First-principles data

formula  symmetry  system  method  remark  result  lab value
InNaS2  #166  -  PBE  -  V/N 21.7 Å3/atom  volume = 20.76 Å³/atom (diffraction)
CoNb  #221  -  LDA  -  electronic density of states near the Fermi level (within about 0.4 eV) 1.439 states/eV per atom; largest local magnetic moment (spin contribution) 0.678 Bohr magnetons  -
B1 AlN  -  -1.5% equibiaxial strain in (110)  r²SCAN  -  calculated band gap 5.25 eV  unstrained AlN (hexagonal, P63mc): band gap = 6.0 eV
ErS2  P4/nmm  -  PBEsol  -  largest local magnetic moment (spin contribution) 2.646 Bohr magnetons  -
Zr2PbBaO6  #123  -1% equibiaxial strain in (001)  HSE06@PBE  -  calculated direct band gap 4.863 eV  -
WNbCN  #25  [010], [001] shear strain component = +4.5%  PET-OMat-S (machine-learned potential)  -  energy relative to the unstrained structure 14.31 meV atom⁻¹; stress in shear 9.457 GPa  -
In6PAs5  #156  -  r2SCAN+D3(BJ)-ATM  doubtful: the gap is so narrow that the bands may be inverted  conduction-band effective mass 0.02 mₑ  -
Mn2Sb2O5  #164  1.5 GPa  optB88-vdW  -  net magnetization 1.11 μ_B/atom  -
HfTiBr5Cl3  P1  -3% biaxial strain in the (001) plane  PBE+D3(BJ)  -  calculated direct band gap 1.814 eV  -
MnCo3  #221  +1% equibiaxial strain in (001)  PBE  doubtful  calculated band gap 0.00 eV  -
ordered Mg0.5Zn0.5O  #156  2.5 GPa  GW (G₀W₀@PBE)  -  calculated direct band gap 3.468 eV  Mg0.5Zn0.5O (alloy, P63mc): band gap = 4.5 eV (film)
α-Ti  P63/mmc  +1.5% uniaxial strain along [1-100], other dimensions held  LDA  -  electronic density of states near the Fermi level (within about 0.2 eV) 1.073 states/eV per atom; energy relative to the unstrained structure 1.971 meV atom⁻¹; applied uniaxial stress (σ > 0 for tension) 2.495 GPa  -
ordered Hf0.5Zr0.5GeSe4  #21  4 GPa  WC  -  calculated band gap 0.00 eV  -
LiScCoH5  P4/nmm  -  PBE  without LO-TO splitting  highest-frequency Γ mode without LO–TO splitting 1816 cm-1  -
CrV3Pr  #57  -  PBE  -  V/N 18.4 Å3/atom  -
ordered Hf0.25Ti0.75O2  #65  +3% equibiaxial strain in (010)  PET-OMat-S (machine-learned potential)  -  V/N 11.8 Å3/atom  -